DFT results

At the PBEsol+D3(BJ) level, orthorhombic ordered AlAs$_{0.5}$Sb$_{0.5}$ (space group No. 31) shows an electron effective mass m* of 0.34 m_e.
According to LDA, cubic BiY$_{3}$O (space group No. 221) has a computed energy band gap of 0.00 eV.
At the r2SCAN+D3(BJ)-ATM level, monoclinic Cs$_{4}$H$_{4}$SeS$_{3}$ (space group No. 8) (remark: doubtful) shows a hole effective mass (harmonic mean over directions) of 1.268 m_e.
At the r²SCAN level, magnesite (MgCO$_{3}$) (space group No. 167) (under 10 GPa) (remark: without LO-TO splitting) shows a maximum zone-center phonon frequency (no LO-TO splitting) of 1504 cm-1. Experimentally, MgCO3 (R-3c) at ambient pressure has a highest zone-centre phonon of 1446 cm⁻¹ (single crystal, Raman).
At the HSE level, monoclinic HgNa$_{2}$SiS$_{3}$Te (space group No. 8) (in the unit cell of Ag$_{2}$HgSiS$_{3}$Te) shows a computed energy band gap of 1.79 eV.
At the LDA level, cubic Zn$_{2}$AgZr (space group No. 225) shows a density of states within about 0.2 eV of the Fermi energy of 0.441 states/eV per atom, an average band velocity magnitude at E$_{F}$ of 5.151 10⁵ m/s, an isotropic shear modulus μ (Hill approximation) of 48.30 GPa, a Young's modulus E in the Hill approximation of 129.1 GPa, a single-crystal elastic constant C11 of 173.5 GPa and a single-crystal elastic constant C12 of 110.9 GPa.
According to PBEsol+SOC, orthorhombic ZrSc$_{2}$S$_{4}$ (space group No. 65) has a density of states within about 0.2 eV of the Fermi energy of 0.441 states/eV per atom.
At the SevenNet-0 (machine-learned potential) level, Sc3N2 (space group R-3m) shows a wavenumber of the lowest-lying optical phonon at the Brillouin zone centre (negative if imaginary) of 89.56 cm-1.